Simulation summary

compound & symmetry & case & measured & functional & remark & volume [Å³/atom] \\
\hline
orthorhombic carborundum & #65 & +0.8% biaxial strain parallel to (001) & unstrained SiC (R3m): volume = 10.35 Å³/atom (diffraction) & r²SCAN+D3(BJ) & - & 14.5 \\
rhombohedral zirconium(IV) oxide & #166 & - & ZrO2 (P21/c): volume = 11.70 Å³/atom (diffraction) & r²SCAN+D3(BJ) & - & 13.5 \\
cubic W$_4$MoZr & #216 & - & - & PBEsol & - & 17.3 \\
trigonal CMo$_2$ & #164 & +1.5% biaxial strain parallel to (10$\bar{1}$0) & - & PET-OMAD-S (machine-learned potential) & - & 12.5 \\
tetragonal AgKH$_3$ & #139 & - & - & r²SCAN & - & 13.5 \\
trigonal In$_3$NAsSb & #156 & -0.5% uniaxial strain parallel to [1$\bar{1}$00] & - & r²SCAN & - & 25.8 \\
monoclinic SnMgPb$_2$S$_4$ & #10 & - & - & r²SCAN & - & 23.9 \\
monoclinic AlGaInYAs$_4$ & #6 & - & - & PET-OMAD-S (machine-learned potential) & - & 26.5 \\
BaMgPdZn & Cm & - & - & BEEF-vdW & - & 27.3 \\
hexagonal Al$_3$MnTiHf$_2$ & #183 & +1% uniaxial strain parallel to [11$\bar{2}$0] & - & PBEsol & - & 16.4 \\
Ca4N2ClI & P-6m2 & at 8 GPa & - & MACE-MPA-0+D3(BJ) (machine-learned potential) & - & 18.3 \\
tetragonal BiY$_2$O$_2$ & #139 & +4.5% uniaxial strain parallel to [100] & - & mBEEF & - & 20.6 \\
TiSiO4 & F-43m & - & - & WC & - & 20.7 \\
trigonal Zn$_2$Cu$_2$Ca$_3$P$_4$ & #164 & -1.5% uniaxial strain parallel to [0001] & unstrained Zn2Cu2Ca3P4 (P-3m1): volume = 18.71 Å³/atom (diffraction) & HSE06 & - & 18.8 \\
monoclinic Sc$_3$Cd$_3$As$_3$SeS$_2$ & #8 & - & - & mBEEF & - & 28.0 \\
hexagonal InNi$_3$ & - & +4.5% biaxial strain parallel to (11$\bar{2}$0) & - & HSE06 & doubtful & 13.9 \\
monoclinic BiAsSe$_2$Te & #11 & at a pressure of 3 GPa & - & r²SCAN+D3(BJ) & - & 26.1 \\
orthorhombic CrTi$_2$ & #63 & at a pressure of 8 GPa & - & AM05 & - & 13.8 \\
monoclinic Hf$_2$TiS$_2$Se$_4$ & #5 & - & - & BEEF-vdW & - & 25.4 \\
Cs2SCl4IBr & I4mm & - & - & r²SCAN+D3(BJ)-ATM+SOC & - & 32.0 \\
trigonal Zn$_2$Sn$_4$S$_3$Se$_3$ & #156 & - & - & HISS & - & 31.4 \\
monoclinic MgCu$_2$SiO$_4$ & #12 & - & - & MACE-MPA-0+D3(BJ) (machine-learned potential) & - & 10.3 \\
HfTaW2Si2 & Fmm2 & - & - & PBEsol & - & 15.4 \\
cubic CoCr$_2$ & #227 & - & - & r²SCAN & - & 11.2 \\